[DFT (r2SCAN)] WZr2N4 (P63/m): mass density = 8.20 g/cm^3, cohesive energy per atom = 6.82 eV atom⁻¹
[DFT (r2SCAN)] HTB-iron(III) fluoride (Cmcm): enthalpy of formation = -2.60 eV atom⁻¹; vs experiment: FeF3 (D0_12, R-3c): formation enthalpy = -1041.8 kJ/mol (298 K)
[DFT (r2SCAN)] Sr5As2S2 (Pnma): enthalpy of formation = -1.74 eV atom⁻¹
[the RPA on formation and cohesion (on r2SCAN's orbitals)] indium antimonide (P-3m1): RPA-calculated E_form = -0.11 eV atom⁻¹, E_coh (RPA) = 2.71 eV atom⁻¹; vs experiment: InSb (F-43m): cohesive energy = 2.79 eV per atom (atomisation enthalpy); InSb (cubic, F-43m): formation enthalpy = -30.5 kJ/mol (298 K)
[DFT (r2SCAN)] Ga2Ni7Mn3Y6 (C2/m): enthalpy of formation = -0.34 eV atom⁻¹
[DFT (r2SCAN)] antimony tetroxide (R3m): average volume per atom = 16.5 Å³/atom; vs experiment: SbO2 (Pna21): volume = 12.81 Å³/atom (diffraction)
[r2SCAN+U] Sr2NiIrO6 (P21/c): enthalpy of formation = -2.01 eV atom⁻¹
[r2SCAN+U] FeMnBeO4 (Pnma): K_0 = 192 GPa
[r2SCAN+rVV10] In2CdSiAs4 (I-42m), (001) surface: surface energy = 0.89 J/m^2
[DFT (r2SCAN)] VAl3O7 (R3): theoretical minimum vertical gap between the valence and conduction bands = 2.86 eV
[r2SCAN+DMFT at 600 K, paramagnetic] Nb2Pd3Ni3Li4O16 (Cm): maximum DMFT instantaneous local moment √⟨m_z²⟩ = 1.90 μB, largest long-time local moment (z component, paramagnetic DMFT) = 1.86 μB, E_g (DMFT, paramagnetic) = 1.6 eV
[DFT (r2SCAN)] PtPdCo6 (Fm-3m), (110) surface: surface energy = 2.31 J/m^2
[DFT (r2SCAN)] MoZr2GaN5 (P1): average volume per atom = 12.3 Å³/atom
[DFT (r2SCAN)] Zr3C2Sb (P63/mmc): average volume per atom = 16.3 Å³/atom
[hybrid DFT (HSE06)] Sr5GeP2 (Pnma): average volume per atom = 32.9 Å³/atom
[r2SCAN+rVV10] IrBi2O5 (Immm): mass density = 11.00 g/cm^3, decomposition energy (negative if stable) = 173 meV per atom, cohesive energy per atom = 4.41 eV atom⁻¹, density of states at the Fermi level = 0.23 per eV per atom
[DFT (r2SCAN)] SnRhIn6Cu8O16 (P1): G = 38 GPa, elastic modulus (E) = 103 GPa
[DFT (r2SCAN)] orthorhombic CoMnSi, (112) surface: E_vac − E_F = 4.61 eV
[DFT (r2SCAN)] Mn5Nb2Ti3 (Cm): maximum atomic magnetic moment μ_max = 2.94 μB, saturation magnetization = 0.15 T, absolute spin polarisation at the Fermi level = 8 %
[DFT (r2SCAN)] K4S2CO3 (Amm2): enthalpy of formation = -1.53 eV atom⁻¹
[DFT (r2SCAN)] InHg6AgSi4O4F24 (P1), (221) surface: surface energy = 0.33 J/m^2
[DFT (r2SCAN)] rock-salt manganese(II) oxide, (100) surface: surface energy = 0.77 J/m^2
[DFT (r2SCAN)] HeBa3C6 (R-3m): average volume per atom = 17.0 Å³/atom
[r2SCAN+rVV10] PdCu3SbSe5 (P3m1): mass density = 6.48 g/cm^3, decomposition energy (negative if stable) = 105 meV per atom, cohesive energy per atom = 3.48 eV atom⁻¹, density of states at the Fermi level = 0.59 per eV per atom